Sn2GeSiO8 in I-4 by DFT (PBEsol) -> shear modulus (VRH average) 57.43 GPa, C11 363.6 GPa, C12 201.7 GPa, C13 132.6 GPa, C33 221.2 GPa
AlB3N4 in P-6m2 by PET-OMat-S+D3(BJ) (machine-learned potential) -> mean atomic volume 11.2 Å3/atom
Zr3Mg in Pm-3m, no. 221 by DFT (PBEsol) -> bulk modulus B 85 GPa
MgF2 in Pa-3, at 10 GPa by DFT (PBEsol) (remark: without LO-TO splitting) -> highest-frequency Γ mode without LO–TO splitting 520 cm⁻¹; vs experiment: MgF2 (P42/mnm) at ambient pressure: highest zone-centre phonon = 515 cm⁻¹ (polarized Raman scattering at room temperature)
AlCuAgNi in F-43m, no. 216 by PW91 -> electronic density of states near the Fermi level (within about 0.2 eV) 0.444 states/eV per atom, average Fermi velocity 7.809 10⁵ m/s
ordered CdS0.5Se0.5 in P3m1, no. 156 by Stillinger-Weber (force field) -> mean atomic volume 26.2 Å3/atom
Si5C3Ge2 in R3m, no. 160, at 5 GPa by CHGNet 0.3.0 (machine-learned potential) (remark: doubtful: it relaxed to a cell whose proportions differ from the given one's by over 8%) -> mean atomic volume 13.0 Å3/atom
PbLa2ZrO6 in R32 by DFT (PBEsol) -> ρ_calc 6.564 g cm⁻³, nearest-neighbor distance averaged over all atoms 2.174 Å, unit-cell parameter a 6.191 Å, c-axis length 15.37 Å, mean bond length between the La site and its 6 nearest neighbours 2.398 Å
AlScPAs in Pmn21, no. 31 by DFT (PBEsol) -> lowest q = 0 optical phonon frequency ν_opt (minus sign if imaginary) 33.57 cm⁻¹
dipotassium trisulfide in Pnma, no. 62 by DFT (PBE) -> conduction-band effective mass 0.71 m_0
Hf3N4 in Fd-3m by DFT-LDA -> conduction-band effective mass 0.25 m_0
Ir2RhTa in P4/mmm, no. 123 by SevenNet-0 (machine-learned potential) (remark: without LO-TO splitting) -> highest-frequency Γ mode without LO–TO splitting 129 cm⁻¹
Hf3TiO8 in P-43m by revPBE -> conduction-band effective mass 2.16 m_0
Mo2W in Fmmm, no. 69, -1% biaxial strain in the (100) plane by CHGNet 0.3.0 (machine-learned potential) -> strain energy Es 2.544 meV/atom, mean in-plane stress σ∥ (positive = tensile) -2.474 GPa
ScNaSe2O6 in Pnma, no. 62, +2.25% shear strain between [010] and [100] by DFT (r2SCAN) -> nearest-neighbor distance averaged over all atoms 1.813 Å, shortest center-to-vertex distance in the Se coordination polyhedron 1.698 Å, maximum distance from Se to its first-shell neighbors 1.717 Å
A15 Ti3Ir in Pm-3n, -3% biaxial strain in the (111) plane by DFT (PBE) -> electronic density of states near the Fermi level (within about 0.2 eV) 1.237 states/eV per atom, strain energy Es 11.57 meV/atom, mean in-plane stress σ∥ (positive = tensile) -5.893 GPa
aluminum orthotantalate in C2/m, no. 12 by HSE06@PBE -> calculated band gap 6.02 eV
Ni6Ge2P in P-62m, no. 189, at 6 GPa by DFT-LDA -> mean atomic volume 10.8 Å3/atom
SrCaSTe in R3m by revTPSS -> heat of formation -1.99 eV atom⁻¹
niobium monophosphide in P-6m2, no. 187 by DFT (PBE) (remark: doubtful) -> unscreened plasma energy in the basal plane 1.887 eV
Fe7Ni in Im-3m, +1.6% biaxial strain in the (111) plane by DFT-LDA -> magnetization M 2.19 μB per atom
Zn6Hg2S7Se in P3m1, no. 156 by Stillinger-Weber (force field) -> shear modulus (VRH average) 27.84 GPa, VRH Young's modulus 75.15 GPa, C11 123.0 GPa, C12 63.59 GPa, C13 62.05 GPa, C33 130.0 GPa
PbSiGe2 in P-4m2, no. 115, on the lattice of SnSiGe2 by DFT-LDA -> calculated band gap 0.00 eV
layered perovskite dipotassium nickel tetrafluoride by DFT (PBEsol) -> magnetization M 0.00 μB per atom
Cu2LaSi2 in I4/mmm, no. 139 by DFT (r2SCAN) -> unit-cell parameter a 4.145 Å, c-axis length 9.908 Å, ρ_calc 6.286 g cm⁻³, nearest-neighbor distance averaged over all atoms 2.576 Å, shortest center-to-vertex distance in the La coordination polyhedron 3.173 Å, maximum distance from La to its first-shell neighbors 3.230 Å; vs experiment: a = 4.152, c = 9.932 Å (ThCr2Si2 type, powder, 300 K, X-ray diffraction)
Sr6GaP5 in P63/mcm by DFT (PBEsol) -> ρ_calc 3.357 g cm⁻³, nearest-neighbor distance averaged over all atoms 2.749 Å, unit-cell parameter a 7.592 Å, c-axis length 14.87 Å, first-shell ⟨d⟩ at the P site 2.845 Å
SnSSe in Imma, no. 74 by PET-OMat-S (machine-learned potential) -> heat of formation -0.36 eV atom⁻¹
AlGaO3 in R32, no. 155 by DFT (r2SCAN) (remark: doubtful: it includes the strain energy of another functional's geometry) -> heat of formation -2.66 eV atom⁻¹
Mo4SSe3Te4 in Pm, no. 6 by r2SCAN+rVV10 -> unit-cell parameter a 5.902 Å, b 3.408 Å, c-axis length 13.62 Å, ρ_calc 7.053 g cm⁻³, nearest-neighbor distance averaged over all atoms 2.570 Å, interaxial angle β in the conventional cell 90.02 degrees
CdPbSeTe in R3m, no. 160, -1.5% uniaxial strain along [11-20] by DFT-LDA -> mean atomic volume 26.6 Å3/atom
Cr2HfN3 in I4/mmm, no. 139 by PET-OMat-S (machine-learned potential) -> shear modulus (VRH average) 98.62 GPa, VRH Young's modulus 254.1 GPa, C11 363.0 GPa, C12 128.6 GPa, C13 95.86 GPa, C33 433.1 GPa
La2PbS4 in I-42d, -1.5% uniaxial strain along [110] by DFT (PBE) -> harmonic mean of the directional hole effective masses 0.995 m_0, strain energy Es 0.916 meV/atom, uniaxial tensile stress (negative in compression) -0.796 GPa